Crystal & Space group & System & Method & Remark & Result & measured \\
\hline
Mn2SiO4 & Pnma & - & DFT-PBEsol & - & cell volume per atom 11.3 Å³/atom & volume 11.62 Å³/atom (diffraction) \\
orthorhombic Ca$_2$CuO$_3$ (calcium copper oxide) & Immm, No. 71 & - & r2SCAN+U & - & longitudinal sound speed 7.17 km/s; transverse sound velocity 4.08 km/s; characteristic Debye temperature Θ 570 K & Debye temperature 521 K (single crystal, calorimetric, heat capacity) \\
monoclinic BiCdO$_2$Cl & P2$_1$/m, No. 11 & - & B3LYP & it relaxed far from the starting structure & length of lattice vector a 6.630 Å; b-axis length 4.244 Å; c 7.677 Å; unit cell parameter beta 92.00 ° & a = 7.588, b = 4.14, c = 6.059 Å (293 K, powder X-ray diffraction, on the paper's own axes) \\
hexagonal RbSc(SeO$_3$)$_2$ & P6$_3$mc, No. 186 & - & LAK & - & cell volume per atom 16.7 Å³/atom & volume 16.57 Å³/atom (298 K, diffraction) \\
hexagonal Lu & P6$_3$/mmc, No. 194 & - & vdW-DF2 & - & length of lattice vector a 3.547 Å; c 5.521 Å & a = 3.505, c = 5.549 Å (hcp, 297 K) \\
matlockite-type BiOI & - & - & revPBE & it relaxed far from the starting structure & ΔH$_f$ -0.86 eV atom⁻¹ & - \\
monoclinic Rb$_4$Ge(P$_2$S$_6$)$_2$ & C2/c, No. 15 & - & BEEF-vdW & - & cell volume per atom 30.2 Å³/atom & volume 27.35 Å³/atom (293 K, diffraction) \\
zero-dimensional perovskite Cs4PbBr6 & R-3c & - & optB88-vdW & - & ΔH$_f$ -1.68 eV atom⁻¹ & - \\
Ti2CS & P63/mmc & - & PBE0 & - & shear modulus (isotropic average) 140 GPa; Young's modulus of a randomly oriented polycrystal 341 GPa; ν (polycrystalline) 0.215; C11 352 GPa; C12 128 GPa; C13 109 GPa & shear modulus 125 GPa (hexagonal 211 MAX phase, ceramic, 300 K, ultrasonic echo-pulse), Young's modulus 316 GPa (polycrystal), Poisson's ratio 0.16 (211 MAX phase) \\
orthorhombic CuSe$_3$Br & Pmna, No. 53 & - & revTPSS, Reuss's bound, as under hydrostatic pressure & - & bulk modulus 8 GPa & - \\
MgO & Fm-3m & - & r2SCAN+rVV10 & - & ΔH$_f$ -3.03 eV atom⁻¹ & formation enthalpy -602 kJ/mol (298 K) \\
tetragonal BaMn$_2$As$_2$ (barium manganese arsenide) & I4/mmm, No. 139 & using the r²SCAN-relaxed structure & r2SCANh & - & calculated direct band gap 1.38 eV & - \\
monoclinic Tl$_2$Hg$_3$S$_4$ (thallium mercury sulfide) & C2/c, No. 15 & - & SCAN & - & length of lattice vector a 11.811 Å; b-axis length 6.679 Å; c 13.415 Å; unit cell parameter beta 114.56 ° & - \\
fluorite-type AuGa$_2$ & - & - & PBE+D3 & - & length of lattice vector a 6.117 Å & a = 6.07 Å (fluorite type (C1)) \\
orthorhombic NiSO$_4$ & Cmcm, No. 63 & - & PBE+D3 & D3 may have made this false & calculated band gap 1.20 eV & - \\
cubic VN & - & - & DFT-PBEsol & - & ΔH$_f$ -1.17 eV atom⁻¹ & formation enthalpy -217 kJ/mol (298 K) \\